Compound  Symmetry  System  Method  Remark  Result  experiment
orthorhombic Ni₇AgIn₄  Imm2, #44  under an applied pressure of 2.5 GPa  DFT (r2SCAN)  -  lattice constant a 4.309 Å; lattice constant b 10.50 Å; lattice constant c 7.485 Å; density 9.592 g/cm³; mean distance to the nearest neighbour 2.500 Å; shortest distance from Ni to its first shell of neighbours 2.400 Å  -
rhombohedral W₆Ni₇  R3̄m, #166  -  DFT (r2SCAN)  -  lattice constant a 4.724 Å; lattice constant c 25.68 Å; density 15.20 g/cm³; mean distance to the nearest neighbour 2.468 Å; shortest distance from Ni to its first shell of neighbours 2.349 Å; longest distance from Ni to its first shell of neighbours 2.860 Å  -
tetragonal CuAlOSe  P4/nmm, #129  under an applied pressure of 1 GPa  r2SCAN+rVV10  -  lattice constant a 3.503 Å; lattice constant c 8.677 Å; density 5.785 g/cm³; mean distance to the nearest neighbour 2.203 Å; shortest distance from Al to its first shell of neighbours 1.926 Å; longest distance from Al to its first shell of neighbours 1.926 Å  -
hexagonal Ba₂PdNiSb₂  P6̄m2, #187  (0001) biaxial strain, ε = +2.4%  DFT (PBEsol)  -  lattice constant a 4.573 Å; lattice constant c 9.578 Å; density 6.540 g/cm³; mean distance to the nearest neighbour 2.947 Å; shortest distance from Pd to its first shell of neighbours 2.640 Å; longest distance from Pd to its first shell of neighbours 2.640 Å  -
orthorhombic MnPd₁₁  Immm, #71  (001) biaxial strain, ε = +1.6%  DFT (PBEsol)  not the ground state  lattice constant a 3.927 Å; lattice constant b 7.870 Å; lattice constant c 11.33 Å; density 11.62 g/cm³; mean distance to the nearest neighbour 2.699 Å; shortest distance from Pd to its first shell of neighbours 2.690 Å  -
TiTaNiAl5  P2  -  DFT (r2SCAN)  -  lattice constant a 4.938 Å; lattice constant b 5.379 Å; lattice constant c 4.970 Å; density 5.834 g/cm³; mean distance to the nearest neighbour 2.667 Å; β of the conventional cell 114.4 °  -
monoclinic SrCaBi₄O₈  Cm, #8  -  r2SCAN+D3(BJ)  -  lattice constant a 19.11 Å; lattice constant b 4.292 Å; lattice constant c 5.944 Å; density 7.457 g/cm³; mean distance to the nearest neighbour 2.120 Å; β of the conventional cell 94.14 °  -
tetragonal MnRh₂In  P4/mmm, #123  (001) biaxial strain, ε = -1%  DFT (r2SCAN)  -  lattice constant a 3.099 Å; lattice constant c 6.292 Å; density 10.32 g/cm³; mean distance to the nearest neighbour 2.676 Å; shortest distance from In to its first shell of neighbours 2.744 Å; longest distance from In to its first shell of neighbours 3.146 Å  -
α-B  R3̄m, #166  -  hybrid DFT (HSE06)  -  lattice constant a 4.877 Å; lattice constant c 12.50 Å; density 2.510 g/cm³; mean distance to the nearest neighbour 1.717 Å; shortest distance from B to its first shell of neighbours 1.665 Å; longest distance from B to its first shell of neighbours 1.999 Å  a = 4.908, c = 12.567 Å (α-rhombohedral, hexagonal cell); B (phase not stated): density = 2.35 g/cm³ (298 K)
Ruddlesden-Popper Ca₃Ti₂O₇  -  (001) biaxial strain, ε = +0.75%  DFT (r2SCAN)  -  lattice constant a 19.61 Å; lattice constant b 5.457 Å; lattice constant c 5.414 Å; density 3.761 g/cm³; mean distance to the nearest neighbour 2.043 Å; shortest distance from O to its first shell of neighbours 1.933 Å  Ca3Ti2O7 (Cmc21): a = 19.507 Å (295 K, powder XRD, on the paper's own axes); unstrained Ca3Ti2O7 (Cmc21): density = 3.75 g/cm³ (annealed at 1200 C)
orthorhombic Cu₂MgCl₄  Aem2, #39  under an applied pressure of 1.5 GPa  DFT (PBEsol)  -  lattice constant a 7.261 Å; lattice constant b 7.580 Å; lattice constant c 10.37 Å; density 3.413 g/cm³; mean distance to the nearest neighbour 2.268 Å; shortest distance from Mg to its first shell of neighbours 2.320 Å  -
orthorhombic AgC₆F₅  Cmcm, #63  -  HSE06+D3  -  lattice constant a 10.04 Å; lattice constant b 11.35 Å; lattice constant c 5.664 Å; density 2.830 g/cm³; mean distance to the nearest neighbour 1.415 Å; shortest distance from F to its first shell of neighbours 1.330 Å  a = 9.87, b = 11.4, c = 5.612 Å (173 K, diffraction, on the paper's own axes)
Ni2AgIn4  R-3m  -  DFT (r2SCAN)  -  lattice constant a 4.215 Å; lattice constant c 27.16 Å; density 8.157 g/cm³; mean distance to the nearest neighbour 2.640 Å  -
monoclinic LuCoGaO₄  Cm, #8  under an applied pressure of 6 GPa  DFT (r2SCAN)  -  lattice constant a 5.812 Å; lattice constant b 3.351 Å; lattice constant c 8.522 Å; density 7.558 g/cm³; mean distance to the nearest neighbour 1.960 Å; shortest distance from Co to its first shell of neighbours 1.955 Å  -
rhombohedral Mg₂SnHg₂S₅  R3m, #160  under an applied pressure of 8 GPa  DFT (r2SCAN)  -  lattice constant a 3.731 Å; lattice constant c 46.41 Å; density 6.491 g/cm³; mean distance to the nearest neighbour 2.611 Å; shortest distance from S to its first shell of neighbours 2.534 Å; longest distance from S to its first shell of neighbours 2.788 Å  -
cubic MnPtNiAl  F4̄3m, #216  under an applied pressure of 4 GPa  DFT (PBEsol)  -  lattice constant a 5.901 Å; density 10.85 g/cm³; mean distance to the nearest neighbour 2.555 Å; mean distance from the Al site to its 8 nearest neighbours 2.555 Å  -